First-principles data

Within MACE-MPA-0 (machine-learned potential), AlP (space group P-6m2) is found to have an average volume per atom of 16.4 Å³/atom.
Within GGA-PBEsol, CSi7 (space group R3m) is found to have an average volume per atom of 17.5 Å³/atom.
telluronevskite (Bi3TeSe2) (space group P-3m1) was studied in PBE+D3(BJ), where its average volume per atom equals 30.6 Å³/atom.
GeSi4C (space group Imm2) was studied in PET-OMat-S (machine-learned potential), where its average volume per atom equals 17.3 Å³/atom.
A15 Mo3Si (space group Pm-3n) (-2% biaxial strain in the (110) plane) was studied in CHGNet 0.3.0 (machine-learned potential), where its average volume per atom equals 14.8 Å³/atom. Experiment gives unstrained Mo3Si (Pm-3n) a volume of 14.64 Å³/atom (diffraction).
CoNiSi₄ (space group I4₁/amd) (+0.8% uniaxial strain along [110]) was studied in MACE-MPA-0 (machine-learned potential), where its average volume per atom equals 13.2 Å³/atom.
Within r²SCAN+D3(BJ), TaSTe (space group R3m) is found to have an average volume per atom of 23.0 Å³/atom.
TiMn₂ (space group P6₃/mmc) was studied in GGA-PBE, where its average volume per atom equals 12.7 Å³/atom. As measured, it has a volume of 13.27 Å³/atom (diffraction).
Al₄HfNbC₅ (space group R3m) was studied in MACE-MPA-0 (machine-learned potential), where its average volume per atom equals 11.7 Å³/atom.
TlYGe2N4 (space group I-4) was studied in GGA-PBEsol, where its average volume per atom equals 14.2 Å³/atom.
Within GGA-PBEsol, B3 BeTe is found to have an average volume per atom of 22.0 Å³/atom.
Within GGA-PBE, Ho₃Co₂Si₇ (space group Amm2) is found to have an average volume per atom of 16.4 Å³/atom.
Ba₂ZrPbO₆ (space group Fm3̄m) was studied in MACE-MPA-0 (machine-learned potential), where its average volume per atom equals 15.9 Å³/atom.
SnGe4SeTe4 (space group Cm) (-2% biaxial strain in the (100) plane) was studied in r²SCAN+rVV10, where its average volume per atom equals 26.8 Å³/atom.
Within GGA-PBEsol, Co₂OS (space group P6̄m2) (at 5 GPa) is found to have an average volume per atom of 9.8 Å³/atom.
TaZrN₂ (space group P6̄m2) was studied in PET-MAD-S 1.6 (machine-learned potential), where its average volume per atom equals 11.2 Å³/atom.
Within PET-MAD-S 1.6 (machine-learned potential), YInSnMoS₈ (space group I4̄m2) is found to have an average volume per atom of 25.3 Å³/atom.
CaTiAsI (space group Pmm2) was studied in PET-OMat-S (machine-learned potential) (remark: doubtful: it relaxed to a cell whose proportions differ from the given one's by over 8%), where its average volume per atom equals 33.8 Å³/atom.
Within SevenNet-0 (machine-learned potential), ordered CdSe₀.₂₅Te₀.₇₅ (space group Cm) is found to have an average volume per atom of 34.8 Å³/atom.
InSbSe2Te (space group R3m) (+2% biaxial strain in the (0001) plane) was studied in PBE+D3(BJ), where its average volume per atom equals 27.9 Å³/atom.
Within GGA-PBEsol, polarite (BiPd) (+0.8% biaxial strain in the (100) plane) is found to have an average volume per atom of 21.0 Å³/atom. When unstrained BiPd (Cmc21) is measured, the volume is 20.90 Å³/atom (diffraction).
BaCa2Ti3O9 (space group Cmmm) (at 4.5 GPa) was studied in MACE-MPA-0 (machine-learned potential), where its average volume per atom equals 11.9 Å³/atom.
Within GGA-PBEsol, diamond (C) (-3% biaxial strain in the (001) plane) is found to have an average volume per atom of 5.3 Å³/atom. When unstrained C (Fd-3m) is measured, the volume is 5.67 Å³/atom (323 K, diffraction).
corundum-type Mg₄Ta₂O₉ was studied in SevenNet-0 (machine-learned potential), where its average volume per atom equals 11.1 Å³/atom. Experiment gives Mg4Ta2O9 (P-3c1) a volume of 10.82 Å³/atom (diffraction).
Within GGA-PBE, cubic SrTiO₃ (-1% biaxial strain in the (001) plane) is found to have an average volume per atom of 12.1 Å³/atom. Experimentally, unstrained SrTiO3 (Pm-3m) has a volume of 11.85 Å³/atom (diffraction).
Within GGA-PBE, ErV₂SiC (space group Cmcm) is found to have an average volume per atom of 15.0 Å³/atom.
ordered W₀.₅Mo₀.₅S₂ (space group P6̄m2) (+1% biaxial strain in the (0001) plane) was studied in PBE+D3(BJ), where its average volume per atom equals 17.6 Å³/atom.
CuIn₂ (space group P3̄m1) was studied in GGA-PBE, where its average volume per atom equals 21.5 Å³/atom.
AgPO₃ (space group R3m) was studied in GGA-PBEsol, where its average volume per atom equals 13.7 Å³/atom. In experiments on AgPO3 (P21/c), the volume is 13.24 Å³/atom (293 K, diffraction).
α-cristobalite-like CO₂ (space group P4₁2₁2) was studied in LDA, where its average volume per atom equals 7.3 Å³/atom. In the lab, CO2 (Pa-3) shows a volume of 14.82 Å³/atom (150 K, diffraction).
cubic Ti₂C (+1.5% biaxial strain in the (001) plane) was studied in GGA-PBE, where its average volume per atom equals 13.6 Å³/atom.
FeNi5O6 (space group C2/m) (+2% biaxial strain in the (001) plane) was studied in GGA-PBE (remark: not the ground state), where its average volume per atom equals 9.7 Å³/atom.